{"formula": "CuZn2GaTe4", "sg": "I-4", "xc": "HSE06+D3", "net spin moment [μB per atom]": 0.00}
{"formula": "Ti4CN3", "sg": "C2/m", "xc": "DFT (r2SCAN)", "shear modulus of elasticity [GPa]": 205, "E [GPa]": 498}
{"formula": "Ta5Ca3O15", "sg": "P4/mbm", "xc": "PBEsol+DMFT at 600 K", "minimum of the magnetic-ion character at the VBM and at the CBM (DMFT, 0 if gapless or if the gap is set by a wide band) [%]": 0.00}
{"formula": "MnAg2SiSe4", "sg": "Pmn2_1", "xc": "DFT (r2SCAN)", "cell volume per atom [Å^3/atom]": 24.8}
{"formula": "Sr2Pd4Zn5", "sg": "Fmmm", "xc": "DFT (r2SCAN)", "net spin moment [μB per atom]": 0.00}
{"formula": "Ti4ON3", "sg": "Pm-3m", "xc": "DFT (r2SCAN)", "ΔE_f [eV atom⁻¹]": -2.10}
{"formula": "Fe2NdGe2", "sg": "I4/mmm", "case": "(001) slab", "xc": "DFT (r2SCAN)", "E_vac − E_F [eV]": 2.27}
{"formula": "RhFe3", "sg": "P4/mmm", "case": "(114) slab", "xc": "DFT (r2SCAN)", "E_vac − E_F [eV]": 4.15}
{"formula": "Li2CaSiO4 (lithium calcium orthosilicate)", "sg": "I-42m", "xc": "hybrid DFT (HSE06)", "cell volume per atom [Å^3/atom]": 10.3, "experimental value": "volume = 10.33 Å³/atom (diffraction)"}
{"formula": "CsCl-type iron monoaluminide", "case": "spin polarisation off", "xc": "DFT (r2SCAN)", "ΔE_f [eV atom⁻¹]": -0.07, "experimental value": "FeAl (B2, Pm-3m): formation enthalpy = -50 kJ/mol, or -0.26 eV/atom"}
{"formula": "SbSe2", "sg": "C2/m", "xc": "r2SCAN+rVV10", "ΔE_f [eV atom⁻¹]": -0.24}
{"formula": "Cd8AgMg2", "sg": "P4/mmm", "xc": "DFT (r2SCAN)", "ΔE_f [eV atom⁻¹]": -0.04}
{"formula": "Zr4AlC3", "sg": "P63/mmc", "case": "(0001) surface", "xc": "DFT (r2SCAN)", "specific surface energy [J/m^2]": 1.93}
{"formula": "ordered Na0.8Li0.2F", "sg": "Immm", "xc": "DFT (r2SCAN)", "bulk elastic modulus [GPa]": 57}
{"formula": "Nb3B2", "sg": "P4/mbm", "case": "(301) surface", "xc": "DFT (r2SCAN)", "E_vac − E_F [eV]": 3.96, "experimental value": "Nb3B2 (P4/mbm): work function = 3.3 eV (thermionic emission)"}
{"formula": "Mg2TeO5", "sg": "C2/c", "xc": "DFT (r2SCAN)", "bulk elastic modulus [GPa]": 140}
{"formula": "ZnSrAsF", "sg": "P4/nmm", "xc": "HSE06, with r2SCAN's spin-orbit correction", "theoretical absorber band gap in the cell [eV]": 1.42}
{"formula": "CuBeGaSe3", "sg": "Cm", "case": "compare: mixture", "xc": "RPBE", "RPBE equilibrium volume [Å^3/atom]": 21.43, "ΔE_f (RPBE) [eV atom⁻¹]": -0.511}
{"formula": "Ti3TeS5", "sg": "P3m1", "xc": "DFT (r2SCAN)", "density [g/cc]": 3.70, "E_compound − E_competing phases [meV atom⁻¹]": 29, "cohesive energy (E_coh) [eV atom⁻¹]": 4.84, "DOS at E_F [per eV per atom]": 0.24}
{"formula": "Ti2CoNi", "sg": "Fm-3m", "case": "(331) surface", "xc": "DFT (r2SCAN)", "specific surface energy [J/m^2]": 2.20}
{"formula": "Ni4MgAs2", "sg": "P4_2/mnm", "case": "(201) slab, spin polarisation off", "xc": "DFT (r2SCAN)", "E_vac − E_F [eV]": 4.54}
{"formula": "P4O7Se", "sg": "P-1", "case": "(010) slab", "xc": "r2SCAN+D4", "specific surface energy [J/m^2]": 0.13}
{"formula": "GdNi2P2", "sg": "I4/mmm", "xc": "PBEsol+DMFT at 600 K with a fixed double counting, paramagnetic", "energy gap from paramagnetic DMFT [eV]": 0.0, "DMFT mass renormalization": 1.18, "γ_DMFT per f.u. [mJ/(mol K²)]": 4.6, "maximum instantaneous local moment along a single axis (DMFT) [μB]": 0.97, "largest screened local moment along one axis from paramagnetic DMFT [μB]": 0.03}
{"formula": "PbK2F4", "sg": "Pbam", "xc": "hybrid DFT (HSE06)", "theoretical minimum direct band gap [eV]": 5.78}